## B2 MnPd, +2.4% (001) biaxial strain
PBEsol+SOC results
remark: not the ground state
density of electronic states g(E) within roughly 0.2 eV on either side of the Fermi level: 0.465 states/eV per atom
largest atomic spin magnetic moment: 3.889 μ_B
maximum absolute m_orb over all atomic sites: 0.027 μ_B
experimental value: unstrained MnPd (P4/mmm): ordered moment 4.4 μB (for Mn, neutron diffraction)

## Ta2WMo5 (I4/mmm)
DFT-r2SCAN results
density of electronic states g(E) within roughly 0.2 eV on either side of the Fermi level: 0.468 states/eV per atom
Hill shear modulus: 118.0 GPa
VRH Young's modulus: 308.1 GPa
elastic stiffness constant C11: 411.7 GPa
elastic stiffness constant C12: 218.4 GPa
elastic stiffness constant C13: 159.8 GPa

## tetragonal YHfIr2 (P4/mmm)
SOGGA results
density of electronic states g(E) within roughly 0.2 eV on either side of the Fermi level: 0.660 states/eV per atom
average electron speed at the Fermi level: 4.027 10⁵ m/s
Hill shear modulus: 60.20 GPa
VRH Young's modulus: 162.1 GPa
elastic stiffness constant C11: 235.0 GPa
elastic stiffness constant C12: 131.9 GPa

## tetragonal FeRhPt (P4/nmm)
DFT-r2SCAN results
density of electronic states g(E) within roughly 0.2 eV on either side of the Fermi level: 0.957 states/eV per atom
spin polarization ratio near the Fermi energy: -7.52 %
largest atomic spin magnetic moment: 3.169 μ_B

## cubic Mn8C (Fm-3m)
PBEsol+SOC results
remark: doubtful
density of electronic states g(E) within roughly 0.2 eV on either side of the Fermi level: 1.031 states/eV per atom
largest atomic spin magnetic moment: 1.994 μ_B
maximum absolute m_orb over all atomic sites: 0.010 μ_B

## La2Ir3CuGa4 (P-4m2), +1% biaxial strain in the (110) plane
HSEsol results
density of electronic states g(E) within roughly 0.2 eV on either side of the Fermi level: 0.563 states/eV per atom
energy relative to the unstrained structure: 0.983 meV per atom
average in-plane stress (σxx + σyy)/2 (tensile > 0): 0.838 GPa

## Fe6Si (R-3m), at 7.5 GPa
DFT (LDA) results
density of electronic states g(E) within roughly 0.2 eV on either side of the Fermi level: 0.877 states/eV per atom
spin polarization ratio near the Fermi energy: 48.57 %
largest atomic spin magnetic moment: 2.255 μ_B

## trigonal Ti2ZrSe2Te4 (P3m1), +0.8% (0001) biaxial strain
MS-B86bl results
density of electronic states g(E) within roughly 0.2 eV on either side of the Fermi level: 0.513 states/eV per atom

## orthorhombic PbGeSi3 (Imm2)
DFT-PBEsol results
density of electronic states g(E) within roughly 0.2 eV on either side of the Fermi level: 0.046 states/eV per atom

## monoclinic HfW3C2N2 (C2/m)
MS-PBEl results
density of electronic states g(E) within roughly 0.2 eV on either side of the Fermi level: 0.217 states/eV per atom

## tetragonal CoPt7Si2 (I4/mmm)
PBEsol+SOC results
density of electronic states g(E) within roughly 0.2 eV on either side of the Fermi level: 0.741 states/eV per atom
largest atomic spin magnetic moment: 2.068 μ_B
maximum absolute m_orb over all atomic sites: 0.090 μ_B

## tetragonal TaRu2Ni3Al4 (P4mm)
DFT-PBEsol results
density of electronic states g(E) within roughly 0.2 eV on either side of the Fermi level: 0.546 states/eV per atom

## tetragonal Cu2AuGaSe4 (I-42m), (100)-plane biaxial strain: +2%, cell clamped out of plane
vdW-DF2 results
remark: doubtful: the average over energy may be far from the value at the Fermi level itself, and can even change the other way
density of electronic states g(E) within roughly 0.2 eV on either side of the Fermi level: 0.654 states/eV per atom

## UPt (Cmcm), +3.6% biaxial strain in the (001) plane
WC results
density of electronic states g(E) within roughly 0.2 eV on either side of the Fermi level: 2.194 states/eV per atom
average electron speed at the Fermi level: 1.528 10⁵ m/s
spin polarization ratio near the Fermi energy: 23.62 %

## monoclinic TiTeSe2 (Pm), ε_[100] = +2.4%, uniaxial
mBEEF results
remark: doubtful: the average over energy may be far from the value at the Fermi level itself, and can even change the other way
density of electronic states g(E) within roughly 0.2 eV on either side of the Fermi level: 0.164 states/eV per atom

## tetragonal Hf2Ir (I4/mcm)
r²SCAN+rVV10 results
density of electronic states g(E) within roughly 0.2 eV on either side of the Fermi level: 0.813 states/eV per atom

## MnCuZn6 (Fm-3m)
vdW-DF-C09 results
remark: not the ground state
density of electronic states g(E) within roughly 0.2 eV on either side of the Fermi level: 0.430 states/eV per atom
spin polarization ratio near the Fermi energy: -5.56 %
largest atomic spin magnetic moment: 2.421 μ_B

## orthorhombic Hf5ZrZn2O2 (Amm2)
DFT-PBEsol results
density of electronic states g(E) within roughly 0.2 eV on either side of the Fermi level: 0.635 states/eV per atom

## hexagonal aluminum diboride (P6/mmm), ε_[1-100] = -2%, uniaxial
r²SCAN+D3(BJ)-ATM results
density of electronic states g(E) within roughly 0.2 eV on either side of the Fermi level: 0.115 states/eV per atom
energy relative to the unstrained structure: 6.608 meV per atom
axial stress under uniaxial loading (tensile positive): -12.51 GPa

## tetragonal LaRhAl4Si2 (P4/mmm)
DFT (LDA) results
density of electronic states g(E) within roughly 0.2 eV on either side of the Fermi level: 0.303 states/eV per atom

## monoclinic Cu4NiSn (C2)
DFT-r2SCAN results
density of electronic states g(E) within roughly 0.2 eV on either side of the Fermi level: 0.376 states/eV per atom

## Ru3PtNiAl5 (P4mm)
r²SCAN+rVV10 results
density of electronic states g(E) within roughly 0.2 eV on either side of the Fermi level: 0.380 states/eV per atom

## Fe3Ge (Pm-3m), +1% uniaxial strain along [001]
WC results
density of electronic states g(E) within roughly 0.2 eV on either side of the Fermi level: 0.769 states/eV per atom
average electron speed at the Fermi level: 2.339 10⁵ m/s
spin polarization ratio near the Fermi energy: -61.43 %
largest atomic spin magnetic moment: 2.131 μ_B
experimental value: unstrained Fe3Ge (Pm-3m): ordered moment 2.2 μB (for Fe, by magnetisation measurements)

## cubic RhPtAgAl (F-43m), under an applied pressure of 10 GPa
DFT-PBEsol results
density of electronic states g(E) within roughly 0.2 eV on either side of the Fermi level: 0.605 states/eV per atom
average electron speed at the Fermi level: 4.280 10⁵ m/s